Q: What does SevenNet-l3i5 (machine-learned potential) give for rhombohedral KLiO<sub>6</sub>Ta<sub>2</sub> (space group R32, no. 155)?
A: The volume is 12.4 Å³/atom.

Task: estimate the GFN1-xTB (tight binding) result for monoclinic B<sub>3</sub>GaP<sub>4</sub> (space group Cm, no. 8).
Answer: volume 14.5 Å³/atom

Task: estimate the PBEsol result for monoclinic As<sub>2</sub>GaIn (space group Cm, no. 8) (+0.8% uniaxial strain parallel to [010]).
Answer: volume 25.4 Å³/atom

Q: What does WC give for 3C-carborundum?
A: The volume is 10.3 Å³/atom.
When SiC (F-43m) is measured, the volume is 10.35 Å³/atom (diffraction).

Task: estimate the PBE result for orthorhombic AsNb<sub>3</sub>P<sub>2</sub> (space group Imm2, no. 44) (-1% uniaxial strain parallel to [100]).
Answer: volume 16.5 Å³/atom

Task: estimate the PBE result for antiperovskite CInTi<sub>3</sub> (space group Pm-3m, no. 221).
Answer: volume 15.3 Å³/atom

Task: estimate the LDA result for marcasite-type FeSe2 (space group Pnnm) (remark: doubtful).
Answer: volume 15.7 Å³/atom
Measurements on it find a volume of 16.61 Å³/atom (diffraction).

Q: What does optB88-vdW give for rocksalt strontium monoselenide?
A: The volume is 30.9 Å³/atom.
As measured, it has a volume of 30.23 Å³/atom (diffraction).